Computed values

When NaF [P6₃/mmc] is calculated with r2SCAN+rVV10, the volume is 14.4 Å3/atom. Experiment gives NaF (Fm-3m) a volume of 12.44 Å³/atom (303 K, diffraction).
When ordered Cd₀.₅Zn₀.₅O [P3m1] (under 20 GPa pressure) is calculated with AM05 (remark: doubtful: the gap is so narrow that the bands may be crossed or inverted), the theoretical lowest direct band-gap energy E_dir is 0.059 eV.
We ran PET-OMat-S (machine-learned potential) on Mn₃TeO₆ [R3̄] ((112̄0) in-plane biaxial strain of -1.5%) (remark: not the ground state) and found that its volume is 12.5 Å3/atom. In the lab, unstrained Mn3TeO6 (R-3) shows a volume of 12.11 Å³/atom (293 K, diffraction).
We ran GGA-PBE on ordered AlAs₀.₇₅Sb₀.₂₅ [R3m] ((0001) in-plane biaxial strain of -1%) and found that its lattice strain Δd/d0 of the (0001) planes is 0.499 %.